First-principles data

With PBE, we obtain for InAg3O2 (Cmme) a formation energy per atom of -0.2 eV per atom.

With LDA, we obtain for B2NSb (P3m1) (remark: doubtful: it includes the strain energy of another functional's geometry) a formation energy per atom of 0.7 eV per atom.

Calculations on baddeleyite-type HfO2 with PBEsol yield a formation energy per atom of -3.7 eV per atom. When it is measured, the formation enthalpy is -1113 kJ/mol (monoclinic, 298 K).

With PBEsol, we obtain for Sn3Si (P3m1) a formation energy per atom of 0.1 eV per atom.

With PBE+U, we obtain for MnZnK2F7 (Imma) a formation energy per atom of -2.9 eV per atom.

Calculations on Al2B4N3As3 (Amm2) with LAK (remark: doubtful: it includes the strain energy of another functional's geometry) yield a formation energy per atom of -0.1 eV per atom.

With PBE, we obtain for GaInSb2 (P3m1) a formation energy per atom of -0.1 eV per atom.

With SCAN, we obtain for Mo2HfN3 (P-3m1) (remark: doubtful: it includes the strain energy of another functional's geometry) a formation energy per atom of -0.8 eV per atom.

With PBEsol, we obtain for WTa4N5 (P-6m2) a formation energy per atom of -1.1 eV per atom.

Calculations on SnHgSb2Te5 (P3m1) with SevenNet-0 (machine-learned potential) (remark: doubtful: it includes the strain energy of another functional's geometry) yield a formation energy per atom of -0.2 eV per atom.

With r²SCAN, we obtain for La2Ag2Si3O10 (I4/mmm) a formation energy per atom of -2.6 eV per atom.

With PBE+rVV10L, we obtain for BiLiO3 (R-3c) a formation energy per atom of -1.3 eV per atom.

Calculations on CsRbGeF6 (P3m1) with WC (remark: doubtful: it includes the strain energy of another functional's geometry) yield a formation energy per atom of -2.8 eV per atom.

Calculations on stannite-type SnHgCu2S4 with MACE-MPA-0 (machine-learned potential) yield a formation energy per atom of -0.3 eV per atom.

Calculations on SnAl2SrO6 (R32) with TPSS (remark: doubtful: it includes the strain energy of another functional's geometry) yield a formation energy per atom of -2.5 eV per atom.

With PBE, we obtain for HfTaNi6 (P-6m2) a formation energy per atom of -0.4 eV per atom.

With PBEsol, we obtain for GeSn3O8 (R3m) a formation energy per atom of -1.3 eV per atom.

With SevenNet-l3i5 (machine-learned potential), we obtain for HgKAs (P6_3/mmc) a formation energy per atom of -0.4 eV per atom.

With PET-OMat-S (machine-learned potential), we obtain for GaPd2 (P-62m) a formation energy per atom of -0.6 eV per atom. Measurements on GaPd2 (Pnma) find a formation enthalpy of -193 kJ/mol (give or take 0.021, by high-temperature direct synthesis calorimetry).

Calculations on Ru4GeSi3 (R3) with r²SCAN yield a formation energy per atom of -0.5 eV per atom.

With PET-OMat-S (machine-learned potential), we obtain for Mg2BaP2 (P-3m1) a formation energy per atom of -0.9 eV per atom.

Calculations on PtSnTe4 (P2/m) with SevenNet-0 (machine-learned potential) (remark: doubtful: it includes the strain energy of another functional's geometry) yield a formation energy per atom of -0.3 eV per atom.

With PBEsol, we obtain for Al2YScO6 (Imm2) a formation energy per atom of -3.3 eV per atom.

With MACE-MPA-0 (machine-learned potential), we obtain for RuHfSr2O6 (P4/mcc) a formation energy per atom of -2.7 eV per atom.